Simulation summary

Calculations on FeCoNi (space group I4mm, #107) with EAM (force field) yield a lowest optical phonon at the zone centre (negative if imaginary) of 180.3 cm⁻¹.

With PET-OMAD-S (machine-learned potential), we obtain for PbSiGe2 (space group P3m1, #156) a lowest optical phonon at the zone centre (negative if imaginary) of 20.70 cm⁻¹.

Calculations on cristobalite-like BPO4 ((001) plane strained biaxially by +2.25%) with DFT-PBEsol yield a lowest optical phonon at the zone centre (negative if imaginary) of 212.8 cm⁻¹.

Calculations on AlBNAs (space group P-6m2, #187) with PET-MAD-S 1.6+D3(BJ) (machine-learned potential) (remark: doubtful: it relaxed to a cell whose proportions differ from the given one's by over 8%) yield a lowest optical phonon at the zone centre (negative if imaginary) of 37.73 cm⁻¹.

With PET-OMat-S (machine-learned potential), we obtain for Ru3CN2 (space group Amm2, #38) a lowest optical phonon at the zone centre (negative if imaginary) of -151.7 cm⁻¹.

Calculations on NiCu2Al2 (space group R3m, #160) with SevenNet-l3i5 (machine-learned potential) yield a lowest optical phonon at the zone centre (negative if imaginary) of 69.62 cm⁻¹.

Calculations on Pb2HfNbO6 (space group P4/mmm, #123) with MACE-MPA-0 (machine-learned potential) yield a lowest optical phonon at the zone centre (negative if imaginary) of -66.85 cm⁻¹.

With SevenNet-0 (machine-learned potential), we obtain for rock-salt NaBr (+2% uniaxial strain parallel to [001]) a lowest optical phonon at the zone centre (negative if imaginary) of 97.43 cm⁻¹.

Calculations on MgZnPF (space group P-6m2) with DFT-PBEsol (remark: doubtful) yield a lowest optical phonon at the zone centre (negative if imaginary) of -46.42 cm⁻¹.

Calculations on IrCu3 (space group Fm-3m, #225) (cell parameters taken from CoCu3) with PET-OMat-S (machine-learned potential) yield a lowest optical phonon at the zone centre (negative if imaginary) of 179.7 cm⁻¹.

With PET-OMat-S (machine-learned potential), we obtain for InB3N4 (space group P-43m) a lowest optical phonon at the zone centre (negative if imaginary) of 246.3 cm⁻¹.

Calculations on TaW2MoS8 (space group Pmm2, #25) with GFN1-xTB (tight binding) yield a lowest optical phonon at the zone centre (negative if imaginary) of 20.78 cm⁻¹.

With DFT-PBE, we obtain for TiTaRu2 (space group P4/mmm, #123) (-1% uniaxial strain parallel to [001]) a lowest optical phonon at the zone centre (negative if imaginary) of 127.3 cm⁻¹.

Calculations on VMoCSi (space group P3m1, #156) with MACE-MPA-0 (machine-learned potential) yield a lowest optical phonon at the zone centre (negative if imaginary) of 150.5 cm⁻¹.

Calculations on wurtzite InP (space group P63mc, #186) with PET-OMat-S (machine-learned potential) yield a lowest optical phonon at the zone centre (negative if imaginary) of 53.55 cm⁻¹.

Calculations on HgZnSTe (space group R3m) with Stillinger-Weber (force field) yield a lowest optical phonon at the zone centre (negative if imaginary) of 29.54 cm⁻¹.

With DFT-PBEsol, we obtain for 2H-SiC (space group P63mc, #186) (wurtzite starting geometry) a lowest optical phonon at the zone centre (negative if imaginary) of 253.4 cm⁻¹ and a mean electronic relative permittivity of 7.156. As measured, SiC (P63mc) has an electronic permittivity of 6.84 (along c, long-wavelength limit of Cauchy fit to measured indices).

With MACE-MPA-0+D3(BJ) (machine-learned potential), we obtain for GeC (space group P63/mmc, #194) (at 1.5 GPa) a lowest optical phonon at the zone centre (negative if imaginary) of -84.75 cm⁻¹.

With GFN1-xTB (tight binding), we obtain for brookite (TiO2) ((100) plane strained biaxially by +3%) a lowest optical phonon at the zone centre (negative if imaginary) of 79.20 cm⁻¹.

Calculations on InGa2BAs4 (space group P3m1, #156) with GFN1-xTB (tight binding) yield a lowest optical phonon at the zone centre (negative if imaginary) of 25.51 cm⁻¹.

With PET-OMat-S (machine-learned potential), we obtain for LiLu4GaS8 (space group F-43m, #216) a lowest optical phonon at the zone centre (negative if imaginary) of 47.75 cm⁻¹.

Calculations on YAgTi2O6 (space group I-42m, #121) with DFT-PBE yield a lowest optical phonon at the zone centre (negative if imaginary) of -155.3 cm⁻¹.

With r2SCAN+rVV10, we obtain for Sn2SSe (space group Pmn21, #31) (at 4 GPa) a lowest optical phonon at the zone centre (negative if imaginary) of 40.11 cm⁻¹.

Calculations on SrSi2 (space group R-3m, #166) with DFT (LDA) yield a lowest optical phonon at the zone centre (negative if imaginary) of 96.09 cm⁻¹.